First-principles data

alpha-OPb, [100]–[001] shear strain: +6.75% by DFT-HSE06 -> computed bandgap 1.89 eV [expt.: OPb (P4/nmm): band gap = 1.94 eV (an indirect gap, at 300 K, by optical absorption, on a single crystal)]
WTa2S4Se2 [P-6m2], -4.5% biaxial strain in the (0001) plane, other dimensions held by HSE06+D3(BJ) -> computed bandgap 0.00 eV
K5PtAuO2 [P4/mmm] by revTPSS (remark: doubtful: the gap is so narrow that the bands may be crossed or inverted) -> computed direct gap Eg,dir 0.092 eV
tetragonal CsH2Rb [P4/mmm], (110) biaxial strain, ε = +2.4% by PBEsol+D3(BJ) -> volume per atom 23.5 Å³ per atom
monoclinic MnSe4Si [C2/m] by rVV10 (remark: without LO-TO splitting) -> maximum zone-center phonon frequency (no LO-TO splitting) 346 1/cm
trigonal OPb2Zr6 [P-3m1] by DFT-PBEsol -> enthalpy of formation -0.82 eV per atom
tetragonal FeMn2Nb [P4/mmm] by rVV10 -> lowest optical phonon frequency at Γ (imaginary shown as negative) 159.1 1/cm
tetragonal CoRh8 [I4/mmm] by PET-OMat-S (machine-learned potential) -> bulk modulus K 224 GPa
tetragonal CdMgS2 [P4/mmm], fixed MgCdSe2 cell by MACE-MPA-0 (machine-learned potential) -> bulk modulus K 36 GPa
CoCu5Pd3 [Imm2], at 20 GPa by EAM (force field) -> volume per atom 11.5 Å³ per atom
MgCd2Hg2S5 [R3m], at 4 GPa by DFT-PBEsol -> computed bandgap 0.50 eV
tetragonal EuSe2 [P4/nmm], fixed LaSe2 cell by HSEsol -> maximum site-projected spin moment 6.499 μ_B
tetragonal MnNiZn2 [I4/mmm], at a pressure of 3 GPa by OFR2 -> magnetic moment 0.92 μ_B/atom
tetragonal CdCoO2 [P4/mmm] by DFT (LDA) -> magnetic moment 0.75 μ_B/atom
monoclinic AgAuS8V4 [Cm], at a pressure of 3 GPa by DFT-r2SCAN -> volume per atom 18.3 Å³ per atom
tetragonal C2HgN2 [I-42d] by HSE06+BSE -> Eb (lowest direct exciton) 1.583 eV, E_opt (first bright exciton) 5.124 eV, real part of the complex refractive index at 589 nm with excitonic effects 1.738 [expt.: refractive index = 1.645 (tetragonal, at 589 nm, single value for anisotropic crystal)]
HgCd5S4Te2 [P3m1] by PBEsol0 -> computed direct gap Eg,dir 1.051 eV
tetragonal AuCd4 [I4/m] by SevenNet-l3i5 (machine-learned potential) (remark: doubtful: the cell is unstable against strain in DFT) -> elastic stiffness constant C11 71.95 GPa, elastic stiffness constant C12 61.06 GPa, elastic stiffness constant C13 56.26 GPa, elastic stiffness constant C33 72.15 GPa, elastic stiffness constant C44 -2.08 GPa
hexagonal AlCu10In [P-62m] by DFT (LDA) -> electronic density of states near the Fermi level (within about 0.4 eV) 0.265 states/eV per atom
orthorhombic S3Sc2 [Fddd], (001) biaxial strain, ε = +2.4% by DFT-HSE06 -> volume per atom 22.1 Å³ per atom
orthorhombic Nb5NiPtTi [Pmm2], (100) biaxial strain, ε = +1.5% by DFT-r2SCAN -> largest Pt–ligand distance in the first coordination shell 2.928 Å, relative change in the (100) interplanar spacing -0.858 %
monoclinic AlGa3SeTe3 [Cm], (001) biaxial strain, ε = +1% by r2SCAN+D3(BJ) -> volume per atom 29.4 Å³ per atom
orthorhombic Ba3O4Sr [Cmmm] by DFT-PBEsol (remark: doubtful) -> conduction-band effective mass 0.51 m_0
monoclinic MnS4Sn [P2/m], collinear AFM, moments changing sign from one (010) plane to the next by r2SCAN+rVV10 -> volume per atom 20.7 Å³ per atom